Simulation summary

| Formula | Symmetry | Case | Method | Remark | Volume per atom [A^3/atom] | lab value |
|---|---|---|---|---|---|---|
| CdPbSSe | R3m | +1% biaxial strain in the (10-10) plane | rev-vdW-DF2 | - | 26 | - |
| In4As3N | P-43m | - | PET-OMAD-S (machine-learned potential) | - | 25 | - |
| KSrNbPO6 | F-43m | - | MACE-MPA-0 (machine-learned potential) | - | 11 | - |
| T2-V5B2Si | - | +1.2% [100] uniaxial strain | PET-OMat-S (machine-learned potential) | - | 11 | unstrained V5B2Si (I4/mcm): volume 11.38 Å³/atom (diffraction) |
| cubic aluminum antimonide | - | - | WC | - | 29 | volume 28.86 Å³/atom (diffraction) |
| Cd2MnO4 | Fmmm | - | GGA-PBEsol | - | 11 | - |
| HfZrNbN3 | P3m1 | +1.5% [0001] uniaxial strain | GGA-PBE | - | 12 | - |
| ordered In0.5Al0.5N | Pmc2_1 | - | GGA-PBEsol | - | 13 | - |
| BSbO4 | I-4 | - | GGA-PBEsol | - | 13 | - |
| Ga4P3As | R-3m | - | GGA-PBEsol | - | 17 | - |
| Ta3W4Ag | Pm | +1% uniaxial strain along [010] | EAM (force field) | - | 17 | - |
| KCo2In9 | P6/mmm | -3% biaxial strain in the (10-10) plane | r²SCAN | - | 23 | unstrained KCo2In9 (P6/mmm): volume 23.63 Å³/atom (293 K, diffraction) |
| SnPbSi6 | R3m | - | GFN1-xTB (tight binding) | - | 25 | - |
| AlB2-type tantalum diboride | P6/mmm | - | PET-MAD-S 1.6 (machine-learned potential) | - | 9 | volume 8.81 Å³/atom (diffraction) |
| IrAl5 | R-3c | - | PET-OMat-S (machine-learned potential) | - | 15 | - |
| In3AuP4 | Pmmm | - | GGA-PBEsol | - | 20 | - |
| Nb2Mo2CN3 | P2/m | - | GGA-PBEsol | - | 10 | - |
| Sr2RuSnO6 | P4/mmm | - | AM05 | doubtful | 13 | - |
| WO2F2 (tungsten difluoride dioxide) | Pmc2_1 | +1% (100) biaxial strain | rev-vdW-DF2 | - | 20 | - |
| YSc2AlN4 | P2/m | -1.5% [010] uniaxial strain | PET-OMAD-S (machine-learned potential) | - | 11 | - |
| ScPO4 | I-4 | - | GGA-PBE | - | 22 | ScPO4 (I41/amd): volume 10.50 Å³/atom (diffraction) |
| TiTaGe2Si2 | F222 | -0.75% [100] uniaxial strain | r²SCAN | - | 15 | - |
| Cs2PtAuO6 | Fm-3m | - | PET-OMat-S (machine-learned potential) | - | 16 | - |
| ordered InP0.25Sb0.75 | Cm | - | PET-OMAD-S+D3(BJ) (machine-learned potential) | - | 31 | - |
| GeTaCSn | Pmm2 | - | GGA-PBEsol | - | 19 | - |
| SnGeO4 | P21/c | -1.5% biaxial strain in the (100) plane | rigid-ion Morse (force field) | - | 10 | - |
| Na4HgP2 | R-3m | - | rev-vdW-DF2 | - | 26 | volume 26.32 Å³/atom (diffraction) |
| YGaAl2N4 | P-42m | - | GGA-PBE | - | 13 | - |
| ordered W0.25Mo0.75 | Pmma | - | GGA-PBEsol | - | 15 | - |
| Pb2ZrSiO6 | P4mm | - | GGA-PBEsol | - | 12 | - |
| ordered Mg0.75Zn0.25O | P4/mmm | - | DFT-LDA | - | 9 | - |
| SiO2 (silica) | P6_422 | - | GGA-PBEsol | - | 14 | volume 13.23 Å³/atom (diffraction) |